DFT results

G0W0 with spin-orbit coupling gives Ga₃BSe₆ [No. 157] a calculated band gap E_g of 1.69 eV.
HSE06 hybrid DFT gives half-Heusler ZrPtSn a calculated band gap E_g of 1.30 eV.
HSE06 hybrid DFT predicts that CaY₂O₄ [No. 62] has a calculated band gap E_g of 5.32 eV.
r²SCAN+rVV10 gives indium(III) antimonide (InSb) [No. 164] a calculated band gap E_g of 0.00 eV. When InSb (sphalerite, F-43m) is measured, the band gap is 0.17 eV (300 K, direct).
HSE06 hybrid DFT predicts that AgTaTeO₆ [No. 149] has a calculated band gap E_g of 2.04 eV.
r²SCAN+rVV10 predicts that CsSc₂₀S₂₂ [No. 25] has a calculated band gap E_g of 0.00 eV.
r2SCAN meta-GGA predicts that lithium peroxide (Li₂O₂) [No. 189] has a calculated band gap E_g of 2.61 eV. As measured, Li2O2 (P63/mmc) has an optical gap of 3.0 eV (powder, 295 K, UV/Vis diffuse reflectance).
HSE06 hybrid DFT predicts that Ca4Al2Sb2Se3 [C2/m] has a calculated band gap E_g of 1.07 eV.
HSE06 hybrid DFT gives BiGaS3 [P-3m1] a calculated band gap E_g of 1.01 eV.
HSE06 hybrid DFT predicts that CsPd₂S₃ [No. 166] has a calculated band gap E_g of 1.80 eV.
HSE06 hybrid DFT gives SnTeO4F2 [P2/c] a calculated band gap E_g of 3.25 eV.
HSE06 hybrid DFT predicts that HfSeS [P-3m1] has a calculated band gap E_g of 1.07 eV.
HSE06 hybrid DFT gives Cs₅As₃O₁₀ [No. 5] a calculated band gap E_g of 5.31 eV.
r²SCAN+rVV10 gives Na₂Cd₃(PO₄)₂F₂ [No. 14] (ISPIN = 1) a calculated band gap E_g of 3.49 eV.
HSE06 hybrid DFT gives Ca₂PdO₃ [No. 71] a calculated band gap E_g of 2.00 eV.
HSE06 hybrid DFT predicts that Ca₂Mg₃CdP₄ [No. 164] has a calculated band gap E_g of 1.83 eV.
HSE06 hybrid DFT predicts that LaIrO3 [Pnma] has a calculated band gap E_g of 2.32 eV.
HSE06 hybrid DFT gives SmTe₂I [No. 63] (remark: 4f levels left out) a calculated band gap E_g of 0.88 eV.
HSE06 hybrid DFT gives iridium monosilicide (IrSi) [No. 14] a calculated band gap E_g of 0.00 eV.
DD-RSH-CAM with spin-orbit coupling predicts that LiAgScInO₄ [No. 11] has a calculated band gap E_g of 4.16 eV.
r²SCAN+rVV10 gives MgIn₈ [No. 139] a calculated band gap E_g of 0.00 eV.
r2SCAN meta-GGA predicts that Na7Bi2Nb5O21 [R-3] has a calculated band gap E_g of 2.31 eV.
HSE06 hybrid DFT gives YIn₂(BO₃)₃ [No. 165] a calculated band gap E_g of 5.27 eV.
HSE06 hybrid DFT predicts that wurtzite aluminum antimonide has a calculated band gap E_g of 1.62 eV. In the lab, AlSb (F-43m) shows a band gap of 1.58 eV (indirect).
r2SCAN meta-GGA predicts that Al₃BC [No. 73] has a calculated band gap E_g of 0.00 eV.
r2SCAN meta-GGA gives KW₁₉N₃₀ [No. 174] a calculated band gap E_g of 0.00 eV.
HSE06 hybrid DFT gives Li₂LaCoH₈ [No. 164] a calculated band gap E_g of 2.61 eV.
HSE06 hybrid DFT gives KScSe₂ [No. 15] a calculated band gap E_g of 3.08 eV.
DD-RSH-CAM with spin-orbit coupling predicts that Sr3Cd2As2S2 [R-3m] has a calculated band gap E_g of 2.01 eV.
r2SCAN meta-GGA predicts that Mg5PdCd4Si10P20 [I-4] has a calculated band gap E_g of 0.55 eV.
HSE06 hybrid DFT gives MgSb₂Te₄ [No. 227] a calculated band gap E_g of 1.12 eV.
HSE06 hybrid DFT predicts that Ni₆Cr₂O₉ [No. 162] has a calculated band gap E_g of 4.54 eV.